Simulation summary

r2SCAN run on bixbyite diindium trioxide (space group Ia-3), +2.4% equibiaxial strain in (001) finished: volume = 13.4 A^3/atom; vs measured: unstrained In2O3 (Ia-3): volume 12.94 Å³/atom (diffraction)
mBEEF run on AgSn4 (space group Ccce) finished: near-Fermi-level density of states (DOS, window half-width ≈ 0.4 eV) = 0.440 states/eV per atom
r2SCAN+D3(BJ) run on ZrTiSe2Te2 (space group P3m1), +0.5% uniaxial strain parallel to [11-20] finished: near-Fermi-level density of states (DOS, window half-width ≈ 0.2 eV) = 0.276 states/eV per atom, ΔE vs. the undeformed cell = 0.147 meV per atom, uniaxial stress (+ tensile, − compressive) = 0.420 GPa
PET-MAD-S 1.6 (machine-learned potential) run on CaWF6 (space group P312) finished: bulk modulus = 33 GPa
LAK run on CsIn4Br5 (space group I4/m) finished: direction-averaged hole mass mh (harmonic mean) = 0.689 m₀
PBEsol run on ZrTa2Rh9 (space group P-3m1), -2% uniaxial strain parallel to [11-20] (remark: without LO-TO splitting) finished: highest Γ-point phonon frequency = 265 cm-1
PBEsol run on SrCaPd2Zn (space group Imm2) finished: near-Fermi-level density of states (DOS, window half-width ≈ 0.2 eV) = 0.414 states/eV per atom, VRH shear modulus G = 28.32 GPa, polycrystalline Young's modulus (Hill) = 74.08 GPa, Poisson's ratio (Voigt–Reuss–Hill average) = 0.308, vL (polycrystal) = 4.078 km/s, speed of sound (shear waves, polycrystal) = 2.147 km/s
PBEsol run on CaTlInBr2Cl2 (space group Cm) finished: E_f = -1.47 eV per atom